When Bi2CaMg2 in P-3m1, #164 is calculated with r²SCAN+rVV10, the incompressibility is 40 GPa. In the lab, Bi2CaMg2 (P-3m1) shows a bulk modulus of 36 GPa (resonant ultrasound spectroscopy).

When AlFe2Tm in Pmma, #51 is calculated with DFT (r2SCAN), the incompressibility is 96 GPa.

When CTeZr3 in Cmcm, #63 is calculated with DFT (r2SCAN), the incompressibility is 132 GPa.

We ran r²SCAN+rVV10 on GeSiTe3 in P-1, #2 and found that its incompressibility is 12 GPa.

We ran DFT (r2SCAN) on CoIn3 in P42/mnm, #136 and found that its incompressibility is 83 GPa.

We ran r²SCAN+U on Mg6VO8 in Fm-3m and found that its incompressibility is 150 GPa.

We ran r²SCAN+rVV10 on Ac3Au11 in Immm, #71 and found that its incompressibility is 105 GPa.

When CuAlO(AsO4) in P21/c is calculated with DFT (r2SCAN), the incompressibility is 73 GPa.

We ran DFT (r2SCAN) on BaPt5Si2 in Immm, #71 and found that its incompressibility is 135 GPa.

We ran DFT (r2SCAN) on C4Na2O8Sn in C2/c, #15 and found that its incompressibility is 27 GPa.

We ran DFT (r2SCAN) on As4Ga2MgSi in I-42m, #121 and found that its incompressibility is 69 GPa.

We ran DFT (r2SCAN) on Cu2S4SnZn in Pmn21, #31 and found that its incompressibility is 76 GPa. When Cu2S4SnZn (ordered kesterite, I-4) is measured, the bulk modulus is 74 GPa (300 K, high-pressure powder XRD).

We ran DFT (r2SCAN) on chalcopyrite MgSiP2 in I-42d and found that its incompressibility is 79 GPa.

We ran DFT (r2SCAN) on Pt7Sb in Fm-3m and found that its incompressibility is 239 GPa.

We ran DFT (r2SCAN) on Rh2ScSi in Cmcm, #63 and found that its incompressibility is 179 GPa.

We ran DFT (r2SCAN) on AlCu3Se4 in I-42m, #121 and found that its incompressibility is 74 GPa.